Computed values

rev-vdW-DF2 run on AgAlCuPt in Pmmm, #47 finished: formation energy from the elements = -0.36 eV atom⁻¹
LAK run on AgBa2Ga2O6 in C2/m, #12 finished: density of states within about 0.4 eV of the Fermi energy = 0.190 states/eV per atom
OFR2 run on HfMo2N4Nb in P3m1, #156 finished: calculated energy band gap = 0.00 eV
WC run on ClHLi2 in R-3m, #166, +3% (0001) biaxial strain, out-of-plane dimension fixed finished: directional harmonic mean hole mass ⟨1/m_h*⟩⁻¹ = 0.816 m_0, strain energy per atom = 6.051 meV atom⁻¹, mean biaxial stress (tension positive) = 2.326 GPa
PBEsol run on RuIrO4 in Pmn21 finished: density of states within about 0.4 eV of the Fermi energy = 0.528 states/eV per atom
rVV10 run on Co4Fe2MnPd2 in P3m1, #156 finished: net magnetic moment μ = 1.29 Bohr magnetons per atom
HSE06 run on CrO8RbS2 in P-3, #147, shear strain of +2.4% between the [0001] and [1-100] directions finished: maximum atom-resolved spin moment = 2.850 μ_B, strain energy per atom = 0.514 meV atom⁻¹, shearing stress = 0.477 GPa
rev-vdW-DF2 run on I2O3S2Sn in P3121, #152 finished: formation energy from the elements = -0.72 eV atom⁻¹
r2SCAN+D3(BJ) run on 1T-CNb2S2, at 1.5 gigapascals finished: density of states within about 0.2 eV of the Fermi energy = 0.281 states/eV per atom
TASK run on Hg3BeS4 in R3m finished: directional harmonic mean hole mass ⟨1/m_h*⟩⁻¹ = 0.301 m_0
PBEsol+DMFT run on FeNi4Pt4 in I4/mmm, #139 finished: largest screened d-shell local moment in the paramagnetic phase = 2.742 μ_B, maximum equal-time d-shell moment = 2.926 μ_B
r2SCAN run on AsS3Sc3 in Cm, #8 (remark: doubtful) finished: directional harmonic mean hole mass ⟨1/m_h*⟩⁻¹ = 1.920 m_0
MS-B86bl run on STO (SrTiO3) in R-3c, #167 finished: formation energy from the elements = -3.08 eV atom⁻¹; vs observed: SrTiO3 (Pm-3m): formation enthalpy = -1671 kJ/mol (298 K, Kubaschewski's thermochemical tables)
GFN1-xTB (tight binding) run on Nb6Cr in C2/m, +3% biaxial strain in the (010) plane finished: cell volume per atom = 17.9 A^3/atom
r2SCANh run on Be2GeSb4Sn in I-4, #82 finished: calculated E_g^dir = 0.865 eV
r2SCAN run on Ca3O8P2 in Cmce, #64 finished: CBM effective mass = 0.88 m_0
PBEsol run on TiCoSn in P-62m finished: cell volume per atom = 15.3 A^3/atom; vs observed: TiCoSn (F-43m): volume = 18.08 Å³/atom (diffraction)
PBEsol run on Mo5Ni4 in I4/mmm, #139 finished: density of states within about 0.2 eV of the Fermi energy = 0.894 states/eV per atom
PBEsol run on Sr3RuFe2O9 in P-3m1 finished: net magnetic moment μ = 0.65 Bohr magnetons per atom
PBEsol run on As2BaO8Ti in P-3, #147 (remark: doubtful) finished: directional harmonic mean hole mass ⟨1/m_h*⟩⁻¹ = 1.831 m_0
optPBE-vdW run on Nb2SSeTe2 in P3m1, P3m1 order with 20% unlike pairs finished: calculated energy band gap = 0.00 eV
r2SCAN+D3(BJ) run on C2N2O6Se2 in C2/c, #15 finished: CBM effective mass = 0.90 m_0
PBEsol run on Cr2Fe2Ni3Pt in I4mm, #107 finished: net magnetic moment μ = 0.81 Bohr magnetons per atom
r2SCAN run on AsIn3PSb in Pm, #6, -3.6% uniaxial deformation along [100] finished: cell volume per atom = 29.2 A^3/atom